Calculated properties

formula	symmetry	system	functional	remark	total magnetic moment per atom [μB per atom]	lab value
D022 Pt₃V	I4/mmm	(100) biaxial strain, ε = +1.5%	DFT (LDA)	-	0.13	unstrained Pt3V (I4/mmm): saturation moment per atom 0.025 μB (4.2 K, high-field magnetization to 150 kOe)
CoPt2Pd5	I4/mmm	spins ferromagnetic	PBEsol+SOC	-	0.48	-
trigonal Fe₇Ni₂	P3̄m1	+3.6% equibiaxial strain in (0001), other strain components zero	DFT-r2SCAN	-	2.42	-
orthorhombic Ni₄Pt₃	Imm2	in the unit cell of Rh₄Pt₃	DFT-PBEsol	-	0.58	-
LaTa2Fe3	P4/mmm	spins alternating (110) planes	DFT-r2SCAN	-	0.00	-
monoclinic NiO₄PbRb₂	P2/m	-	BEEF-vdW	-	0.25	-
orthorhombic S₃SeSnV	Ima2	(001) biaxial strain, ε = +1%	DFT-PBEsol	-	0.15	-
trigonal CrKO₆Te	P312	at a pressure of 5 GPa	PBEsol0	-	0.11	-
tetragonal CrO₂Sr	P4/mmm	(100) biaxial strain, ε = +1%	DFT-HSE06	-	0.00	-
Sc3FeSe6	R-3	-	HSE03	doubtful: the run may have ended in a false, metastable or unconverged electronic or spin state	0.40	-
trigonal Co₄Fe₃Mn₃	P3m1	-	HSEsol	-	2.82	-
hexagonal CsI₃Ti	P6₃/mmc	+2% equibiaxial strain in (101̄0), other strain components zero	DFT (LDA)	-	0.28	-